Computed values

r2SCAN run on As2O5 (Pnna) finished: volume = 13.9 Å³/atom; vs observed: As2O5 (P212121): volume 12.07 Å³/atom (diffraction)
r2SCAN run on Ca2Fe2TaN5 (P21) finished: volume = 14.0 Å³/atom
r2SCAN run on ZnMoN2 (R3m) finished: volume = 10.5 Å³/atom
r2SCAN+DMFT at 600 K with a fixed double counting run on Mn2Te3 (#163), double counting: fixed, kelvin: 600 finished: magnetic ions' share of the states at the poorer edge of the gap by DMFT, taken as 0 if there is no gap or a wide band sets it = 0.00 %
r2SCAN+rVV10 run on iridium(IV) selenide (#164), NSP calculation finished: density = 9.02 g/cm³, cohesive energy = 4.62 eV/atom
r2SCAN run on MgSc2ZrO6 (Ibca) finished: bulk modulus = 169 GPa
r2SCAN run on Co8Si (I4/mmm) finished: volume = 10.9 Å³/atom
r2SCAN+U+rVV10 run on CuO (Pbcm) finished: net moment = 0.00 μB/atom
r2SCAN+U run on diiron trioxide (#187) finished: net moment = 0.00 μB/atom; vs observed: Fe2O3 (γ, spinel with vacant octahedral sites, Fd-3m): saturation moment per atom 0.495 μB (per Fe8/3O4 formula unit)
r2SCAN run on BaSnMoO6 (#7) finished: calculated band gap = 2.26 eV
r2SCAN run on CsMgMnSb2 (#131) finished: bulk modulus = 20 GPa
HSE06 run on Au3GaO4 (#2) finished: calculated band gap = 0.90 eV
rev-vdW-DF2 run on Cs2BaTiSe5 (Pnma) finished: density = 4.11 g/cm³, energy above competing phases = 99 meV/atom
r2SCAN run on GeWO5 (#26) finished: net moment = 0.00 μB/atom
r2SCAN+rVV10 run on Mg5CrAs4 (#160) finished: energy of formation = -0.64 eV/atom
r2SCAN+U run on Cr2Si5O12 (#2) finished: density = 2.67 g/cm³